Computed values

Task: estimate the r2SCAN+U result for bismuth zinc vanadium oxide (BiZnVO$_{5}$) [P2$_{1}$/c, #14].
Answer: density 6.02 g/cm³ and energy above competing phases 11 meV/atom

Q: What does HSE06 give for Ga$_{7}$Fe$_{8}$MnTe$_{8}$O$_{48}$ [C2, #5]?
A: The energy of formation is -1.40 eV/atom.

Task: estimate the r²SCAN result for MgZr3Tc2 [Fd-3m].
Answer: volume 19.0 Å³/atom

Task: estimate the r2SCAN with independent particles and HSE06's gap result for rubidium barium tantalum sulfide (RbBaTaS$_{4}$) [Pnma, #62] (gap: HSE06, wavelength: 589, thickness: 500).
Answer: spread of the onset of absorption between polarisations 0.30 eV, absorption coefficient at 589 nm 0.00 per μm, limiting solar efficiency of a film 500 nm thick 1.4 %, electronic permittivity by independent particles 4.68 and Abbe number 12.8

Q: What does r2SCAN+rVV10 give for the (01$\bar{1}$3) surface plane of scandium carbide (Sc$_{3}$C) [P$\bar{3}$m1, #164]?
A: The surface energy is 1.44 J/m2.

Task: estimate the r²SCAN result for intermetallic WAl$_{3}$ [I4/mmm, #139].
Answer: net moment 0.00 μB/atom

Q: What does r2SCAN+rVV10 give for potassium tin arsenide (KSnAs) [P6$_{3}$mc, #186]?
A: The volume is 31.0 Å³/atom.
Experiment gives it a volume of 31.21 Å³/atom (diffraction).

Task: estimate the QSGW with the vertex result for α-GeSe [Pnma, #62].
Answer: band gap by QSGW with the vertex 1.67 eV and least direct gap by QSGW with the vertex 1.67 eV
When it is measured, the band gap is 1.08 eV (powder, optical reflectance) and the smallest direct gap is 1.15 eV (single crystal, room-temperature absorption).